First-principles data

## titania-II (Pbcn)
DD-RSH-CAM results
calculated largest energy gap near the Fermi level: 5.083 eV
calculated energy of the lowest unoccupied state relative to the highest occupied state: 5.083 eV
experimental value: TiO2 (Pbcn): band gap = 3.18 eV (powder, nanostructure, valence-loss EELS and UV-VIS diffuse reflectance)

## monoclinic Zn6Se5Te (Cm), neutral Te on the Se site (site 4 of 5), 36 atoms per supercell
HSE results
calculated largest energy gap near the Fermi level: 2.119 eV
calculated energy of the lowest unoccupied state relative to the highest occupied state: 2.119 eV